Simulation summary

- LaPt2GeSi (Pmm2), +1.5% biaxial strain in the (100) plane: GGA-PBEsol lattice constant a 4.261 Å, lattice constant b 4.389 Å, lattice constant c 10.06 Å, density 11.12 g/cm³, mean distance to the nearest neighbour 2.630 Å, shortest distance from Si to its first shell of neighbours 2.453 Å
- marcasite-type OsP$_2$, ε_[100] = -2%, uniaxial: r²SCAN (remark: doubtful) static permittivity 27.4
- Cd$_2$SeTe (R3m): GGA-PBEsol bulk modulus 46 GPa
- vacancy-ordered double perovskite K2PtBr6 (Fm-3m), +3% biaxial strain in the (001) plane: LDA lowest optical phonon at the zone centre (negative if imaginary) -40.80 cm⁻¹
- SrPbTi$_2$O$_6$ (I$\bar{4}$2m): HSE calculated band gap 3.12 eV [experiment: Pb0.5Sr0.5TiO3 (alloy): optical gap 3.55 eV (film)]
- MgZnO$_2$ (P4/mmm), ε_[100] = +1%, uniaxial: HSE calculated smallest direct gap 4.881 eV [experiment: MgZnO2 (alloy, P63mc): band gap 4.5 eV (film)]
- ScZrVMn (Pmmm), [100], [010] shear strain component = +2.25%: GGA-PBEsol (remark: not the ground state) mean distance to the nearest neighbour 2.742 Å, shortest distance from Mn to its first shell of neighbours 2.742 Å, longest distance from Mn to its first shell of neighbours 2.829 Å
- Sc$_2$Ru$_3$Ni$_3$C$_2$ (P$\bar{4}$m2), ε$_{biax}$ = +2% in the (001) plane: r²SCAN volume 12.7 Å³ per atom
- Ga$_4$Se$_3$S, two-dimensional (2D) nanosheet: GGA-PBEsol (remark: doubtful) ionization potential 6.02 eV
- YNdO3 (P3m1), at 8 GPa: GGA-PBE volume 13.7 Å³ per atom
- NiPdSi$_2$ (P2$_1$): r²SCAN energy of formation -0.28 eV per atom
- FeS (Fm-3m): LDA (VWN) (remark: not the ground state) density of states within about 0.2 eV of the Fermi level 1.523 states/eV per atom, mean Fermi velocity 2.962 10⁵ m/s, spin polarisation near the Fermi level -63.56 %, largest spin moment on one atom 2.330 μB [experiment: FeS (hexagonal): ordered moment 4 μB (for Fe, neutron diffraction)]
- CuPt-type InGaAs$_2$: MACE-MPA-0 (machine-learned potential) volume 26.8 Å³ per atom
- rock-salt PbTe: GW (G₀W₀@PBE) calculated smallest direct gap 0.922 eV [experiment: smallest direct gap 0.32 eV (rocksalt, 300 K)]
- Pb$_2$STe (C2/m), ε_[001] = -1.5%, uniaxial: GGA-PBEsol lattice constant a 7.564 Å, lattice constant b 13.28 Å, lattice constant c 7.432 Å, density 8.138 g/cm³, mean distance to the nearest neighbour 2.971 Å, shortest distance from S to its first shell of neighbours 2.886 Å
- rhombohedral Al$_4$C$_3$ (R$\bar{3}$m), ε$_{biax}$ = +1.5% in the (0001) plane: GGA-PBEsol lattice constant a 3.389 Å, lattice constant c 24.88 Å, density 2.898 g/cm³, mean distance to the nearest neighbour 1.977 Å, shortest distance from Al to its first shell of neighbours 1.920 Å, longest distance from Al to its first shell of neighbours 2.193 Å [experiment: unstrained Al4C3 (hexagonal, R-3m): density 2.99 g/cm³; unstrained Al4C3 (rhombohedral, R-3m): a = 3.325, c = 24.94 Å]
- Sc$_2$AlN$_3$ (P$\bar{3}$m1): SevenNet-0 (machine-learned potential) bulk modulus 241 GPa
- Co$_3$Zn$_2$ (R$\bar{3}$m), NM calculation: GGA-PBE volume 11.6 Å³ per atom
- Lu$_2$Zn$_{17}$ (R$\bar{3}$m): PET-OMAD-S (machine-learned potential) volume 15.0 Å³ per atom [experiment: volume 15.85 Å³/atom (diffraction)]
- CdCrSi (C2): LDA density of states within about 0.2 eV of the Fermi level 0.743 states/eV per atom, largest spin moment on one atom 0.000 μB
- MgCd$_7$O$_8$ (Pm): GGA-PBEsol volume 15.7 Å³ per atom
- InAlN$_2$ (P3m1), ε_[0001] = +0.5%, uniaxial: GGA-PBE energy relative to the unstrained cell 0.281 meV/atom, uniaxial stress, positive in tension 1.327 GPa
- Ni$_3$V$_4$O$_6$F$_6$ (C2): PBE+U largest spin moment on one atom 1.880 μB
- orthorhombic Ta₂WCN₂ (Amm2, No. 38): LDA volume 11.0 Å³ per atom
- CoPt$_3$Ni$_2$ (C2/m): SevenNet-l3i5 (machine-learned potential) (remark: without LO-TO splitting) top optical phonon 262 cm⁻¹
- chalcopyrite CuGaTe2 (I-42d), +1.5% uniaxial strain along [001]: GGA-PBE volume 28.4 Å³ per atom
- In4AlGaSe3S3 (Cm), at 1.5 GPa: PBE+D3(BJ) volume 22.0 Å³ per atom
- Ta$_4$CN (P312), ε$_{biax}$ = +0.8% in the (11$\bar{2}$0) plane: GGA-PBEsol volume 13.5 Å³ per atom
- RuCoSi4 (R-3m): LDA density of states within about 0.4 eV of the Fermi level 0.402 states/eV per atom
- KBiZr$_2$O$_6$ (Pmm2): GGA-PBE longest distance from Zr to its first shell of neighbours 2.275 Å
- Ni (I4/mmm): GGA-PBEsol volume 10.5 Å³ per atom [experiment: Ni (Fm-3m): volume 10.94 Å³/atom (diffraction)]
- LaTaO$_4$ (P2/c), ε_[001] = +1%, uniaxial: r²SCAN+rVV10 mean electron mass 1.62 electron masses